{"compound": "Zr₂CrGe₂C", "space_group": "#166", "method": "DFT-r2SCAN", "ρ [g/cc]": 6.61, "E_compound − E_competing phases [meV atom⁻¹]": 90, "cohesive energy [eV/atom]": 5.61, "DOS(EF) [per eV per atom]": 0.34}
{"compound": "ScIrSbTe₅", "space_group": "#129", "method": "r2SCAN+rVV10", "ρ [g/cc]": 7.50, "E_compound − E_competing phases [meV atom⁻¹]": 314, "cohesive energy [eV/atom]": 3.71, "DOS(EF) [per eV per atom]": 0.43}
{"compound": "Bi₄O₅S", "space_group": "#37", "method": "r2SCAN+rVV10", "magnetic moment per atom [μB/atom]": 0.0}
{"compound": "TaIr", "space_group": "#51", "method": "r2SCAN+rVV10", "heat of formation [eV/atom]": -0.6}
{"compound": "Mn₂Si₃O₈", "space_group": "#2", "method": "DFT-r2SCAN", "calculated electronic band gap [eV]": 3.2}
{"compound": "Li₃Fe₂(PO₄)₃ (lithium iron(III) phosphate)", "space_group": "#148", "method": "r2SCAN+U", "maximum local magnetic moment [Bohr magnetons]": 4.06, "μ_0M_s [T]": 0.00, "energy gain of the FM state over the most stable alternative spin configuration [meV per magnetic atom]": -12}
{"compound": "BeSnN2", "space_group": "Pmc21", "method": "the learned potential PET-MAD, at its own relaxed structure and not DFT's", "MLIP-relaxed volume [Å³ per atom]": 11.04, "formation energy ΔEf with structures relaxed and evaluated by a machine-learned interatomic potential [eV/atom]": -0.446, "ML-potential decomposition energy (negative if stable, all structures relaxed with the same potential) [meV atom⁻¹]": 66}
{"compound": "NbCO₄", "space_group": "#148", "method": "r2SCAN+rVV10", "magnetic moment per atom [μB/atom]": 0.0}
{"compound": "Hf₃O (112̄0) surface", "space_group": "#167", "method": "DFT-PBEsol", "vacuum work function [eV]": 3.8}
{"compound": "Ta4Mo8Ga3AlB16", "space_group": "Pmmm", "method": "DFT-r2SCAN", "average volume per atom [Å³ per atom]": 10}
{"compound": "Ti₃Mn₃GeSi₂", "space_group": "#189", "method": "DFT-PBEsol", "heat of formation [eV/atom]": -0.6}
{"compound": "2H ε-gallium selenide", "experimental value": "formation enthalpy = -159 kJ/mol, or -0.824 eV/atom (298 K)", "method": "r2SCAN+rVV10", "heat of formation [eV/atom]": -0.7}